We ran HSE06+D3 on orthorhombic SmScS$_{3}$ (space group Pnma) (remark: 4f levels left out) and found that its theoretical E$_{g}$ is 0.96 eV.

When tetragonal RuBe$_{2}$Si (space group P4/mmm) is calculated with PBEsol, the theoretical E$_{g}$ is 0.00 eV.

We ran DD-r2SCANH with spin-orbit coupling on trigonal CsSbP$_{2}$S$_{6}$ (space group P3) and found that its theoretical E$_{g}$ is 2.88 eV.

We ran HSE06 on orthorhombic ZnAl$_{2}$As$_{2}$S (space group Cmc2$_{1}$) and found that its theoretical E$_{g}$ is 2.95 eV.

When orthorhombic ordered SnTe$_{0.2}$S$_{0.8}$ (space group Cmc2$_{1}$) is calculated with HSEsol, the theoretical E$_{g}$ is 0.96 eV.

When tetragonal ZnSb$_{2}$O$_{4}$ (space group P4$_{2}$/mbc) is calculated with HSE06, the theoretical E$_{g}$ is 3.65 eV.

When hexagonal BaZnGa (space group P6/mmm) is calculated with r2SCAN, the theoretical E$_{g}$ is 0.00 eV.

When rhombohedral PbCdF$_{6}$ (space group R$\bar{3}$) is calculated with DD-r2SCANH with spin-orbit coupling, the theoretical E$_{g}$ is 6.92 eV.

We ran DD-RSH-CAM with spin-orbit coupling on cristobalite-like GeSe$_{2}$ (space group I$\bar{4}$2d) and found that its theoretical E$_{g}$ is 2.67 eV. Experiment gives GeSe2 (amorphous) an optical gap of 2.1 eV (298 K).

We ran r2SCAN on BaCr2P2 (space group I4/mmm) and found that its theoretical E$_{g}$ is 0.00 eV.

We ran HSE06 on TiSi2O6 (space group C2/c) and found that its theoretical E$_{g}$ is 5.31 eV.

When HP3-SiS$_{2}$ (start: r²SCAN) is calculated with GW (G₀W₀@r2SCAN), the theoretical E$_{g}$ is 4.67 eV.

We ran HSE06 on beta-cristobalite SiO2 (space group I-42d) and found that its theoretical E$_{g}$ is 7.59 eV. As measured, SiO2 (amorphous, fused silica) has a band gap of 9.0 eV (298 K).

When trigonal Si$_{2}$Se$_{3}$ (space group P$\bar{3}$1m) is calculated with HSE06 with spin-orbit coupling, the theoretical E$_{g}$ is 3.14 eV.

We ran HSE06 on LiGeB6 (space group Cmce) and found that its theoretical E$_{g}$ is 2.60 eV.

We ran r2SCAN on orthorhombic Tl$_{4}$AgGaTe$_{4}$ (space group I222) and found that its theoretical E$_{g}$ is 0.50 eV.

When RuSiSe (space group Pmn21) is calculated with DD-r2SCANH with spin-orbit coupling, the theoretical E$_{g}$ is 0.93 eV.

When RbAuSnTe3 (space group Ibam) is calculated with HSE06, the theoretical E$_{g}$ is 1.41 eV.

We ran r2SCAN+U on NiCr2O7 (space group Cmcm) and found that its theoretical E$_{g}$ is 2.33 eV.

We ran HSE06 on rhombohedral YBe$_{3}$O$_{3}$F$_{3}$ (space group R3) and found that its theoretical E$_{g}$ is 7.14 eV.

We ran r2SCAN on monoclinic K$_{2}$AuAl$_{3}$Te$_{6}$ (space group C2/c) and found that its theoretical E$_{g}$ is 2.07 eV.

We ran HSE06 on CdSbP (space group P41) and found that its theoretical E$_{g}$ is 1.13 eV.

When LiY6Al3S14 (space group P3) is calculated with r2SCAN, the theoretical E$_{g}$ is 2.87 eV.

We ran GW (G₀W₀@r2SCAN) on Be2(NH3)B4N4F4 (space group R3) (start: r²SCAN) and found that its theoretical E$_{g}$ is 6.95 eV.

When GaO (space group Pbca) is calculated with r2SCAN, the theoretical E$_{g}$ is 2.38 eV.

When hexagonal SbN (space group P6$_{3}$mc) is calculated with HSE06, the theoretical E$_{g}$ is 1.82 eV.

We ran HSE06+D3 on InGaTe2 (space group R3m) and found that its theoretical E$_{g}$ is 0.76 eV.

We ran HSE06+D3 on ReB2-type RuB2 (space group P63/mmc) and found that its theoretical E$_{g}$ is 0.00 eV. As measured, RuB2 (orthorhombic layered, puckered boron honeycomb, Pmmn) has a band gap of 0 eV (metallic, no gap).

We ran HSE06 on orthorhombic ordered Ga$_{0.5}$Al$_{1.5}$O$_{3}$ (space group Pna2$_{1}$) and found that its theoretical E$_{g}$ is 5.93 eV. As measured, Ga0.5Al1.5O3 (alloy, R-3c) has a band gap of 7.88 eV (film, XPS energy-loss onset).

We ran GW (G₀W₀@r2SCAN) on triclinic TlScZr$_{3}$Ti$_{4}$O$_{16}$ (space group P1) (start: r²SCAN) and found that its theoretical E$_{g}$ is 6.08 eV.

When trigonal InGaSe$_{3}$ (space group P3m1) is calculated with r2SCAN+rVV10, the theoretical E$_{g}$ is 0.80 eV.

When orthorhombic ordered GaSb$_{0.5}$As$_{0.5}$ (space group Pmn2$_{1}$) is calculated with HSE06, the theoretical E$_{g}$ is 0.78 eV. In experiments on GaSb0.5As0.5 (alloy, F-43m), the band gap is 0.81 eV.